{"formula": "Y6C2NTe3", "sg": "C2/m", "case": "(010) surface, 16.9-Å-thick slab", "xc": "LDA", "calculated band gap [eV]": 0.0}
{"formula": "FeSi2 (iron disilicide)", "sg": "P4/mmm", "case": "(101) surface, 7.1-Å-thick slab", "xc": "HSE06", "calculated band gap [eV]": 0.0, "expt.": "FeSi2 (β, Cmce): band gap = 0.83 eV (single crystal, indirect, p-type, extrapolated to 0 K, exciton binding energy of 12.6 meV assumed, optical absorption)"}
{"formula": "intermetallic Pt2NiCu3", "sg": "C2/m", "xc": "HSE06", "calculated band gap [eV]": 0.0}
{"formula": "intermetallic YbHg2", "sg": "P6/mmm", "xc": "HSE06", "calculated band gap [eV]": 0.0}
{"formula": "blossite (copper pyrovanadate)", "case": "(010) surface, 10.2-Å-thick slab", "xc": "WC", "remark": "not the ground state", "calculated band gap [eV]": 0.3, "expt.": "bulk Cu2V2O7 (Fdd2): band gap = 2.13 eV (powder, diffuse reflectance)"}
{"formula": "intermetallic Ta6Al7", "case": "(10-11)-oriented slab, ca. 13 Å thick, outermost aluminum exchanged for silicon", "xc": "r²SCAN", "calculated band gap [eV]": 0.0}
{"formula": "Hg2SeTe", "sg": "Pmn21", "case": "(100) surface, 9.0-Å-thick slab", "xc": "HSE06", "calculated band gap [eV]": 1.3}
{"formula": "BP (boron phosphide)", "sg": "P63/mmc", "xc": "GFN1-xTB (tight binding)", "calculated band gap [eV]": 0.8, "expt.": "BP (adamantine, F-43m): band gap = 2.0 eV (300 K)"}
{"formula": "hafnium titanium selenide HfTiSe4", "sg": "Imma", "case": "(110) surface, 12.9-Å-thick slab", "xc": "GGA-PBEsol", "calculated band gap [eV]": 0.0}
{"formula": "Sn2GeSi3C2", "sg": "Pmm2", "xc": "HSE06", "calculated band gap [eV]": 0.0}
{"formula": "lead manganese iodide PbMn2I6", "sg": "C2/m", "case": "two-dimensional crystal, 2L", "xc": "MS0", "calculated band gap [eV]": 2.5}
{"formula": "Ga2SeS", "sg": "R3m", "xc": "GLLB-SC", "calculated band gap [eV]": 2.2}
{"formula": "Zr4SeS3", "sg": "C2", "xc": "GGA-PBEsol", "calculated band gap [eV]": 0.0}
{"formula": "EuH2 (europium(II) hydride)", "sg": "Pnma", "xc": "PBEsol+SOC", "remark": "doubtful: the gap is so narrow that the bands may be crossed or inverted", "calculated band gap [eV]": 0.1, "expt.": "band gap = 1.85 eV (optical absorption)"}
{"formula": "thallium tungsten bromide Tl2WBr6", "sg": "I4/m", "case": "(101) surface, 5.9-Å-thick slab", "xc": "GGA-PBEsol", "calculated band gap [eV]": 0.0}
{"formula": "Pt8In", "sg": "I4/mmm", "case": "(001) surface, 5.9 Å film", "xc": "HSE06", "calculated band gap [eV]": 0.0}